Computed values

DFT-PBEsol gives Te replacing As (Te_As) in wurtzite aluminium arsenide (site fraction 1/18) (remark: doubtful) a ΔE_sub of 1.16 eV. DFT-PBEsol predicts that the (111) surface of Ti3Ag in Pm-3m, No. 221 (9.3 Å thick film) has a specific surface energy of 1.90 J m-2. SCAN predicts that Pb3ZrHfSnO9 in Pm, No. 6 has a harmonic average of the effective mass of holes over crystal directions of 0.793 mₑ. As measured, TiTe2 (1T-CdI2 type, P-3m1) has a work function of 5.5 eV ((001) face, very-low-energy electron diffraction). DFT (LDA) predicts that a sheet of 1T-TiTe2 in P-3m1 (3 layers) has a WF of 5.05 eV. vdW-DF-cx gives a neutral vacancy on the Si sublattice (V_Si) (site 2 of 2) in LaSi2TaO8 in I-4m2, No. 119 (48-atom supercell, referenced to the pure elements) (remark: doubtful: it includes the strain energy of another functional's geometry) an E_f of 8.06 eV. DFT-PBE gives the (11-20) surface of AgInAsI in R3m, No. 160 (4.3 Å thick film) a theoretical E_g (direct) of 1.952 eV. DFT-PBEsol gives In replacing Ge (In_Ge) (site 1 of 12) in Ge3C in Cm, No. 8 (site fraction 1/36) (remark: doubtful: it relaxed to a cell whose proportions differ from the given one's by over 8%) a ΔE_sub of -0.86 eV. DFT-PBE gives the (010) surface of orthorhombic lanthanum orthotantalate (14.7 Å thick film) an ionization energy of 6.08 eV. DFT (LDA) predicts that a 2D sheet of BiInSb2Te6 in Cm, No. 8 (2-layer) (remark: doubtful) has an ionization energy of 5.04 eV. DFT-PBEsol gives FeCo4Ni in P3m1, No. 156 (+1% biaxial strain in the (0001) plane) a mean density of states in a window of roughly ±0.4 eV centred on E_F of 1.065 states/eV per atom, a degree of spin polarisation around E_F of -44.15 % and a largest single-site spin moment (m_max) of 2.358 Bohr magnetons. rVV10 gives Ge4STe3 in Pm, No. 6 a mean atomic volume of 28.0 Å³/atom. DFT-PBEsol predicts that the (11-20) surface of Ge3Si2C in P3m1, No. 156 (3.7 Å thick film) has an ionization energy of 4.85 eV.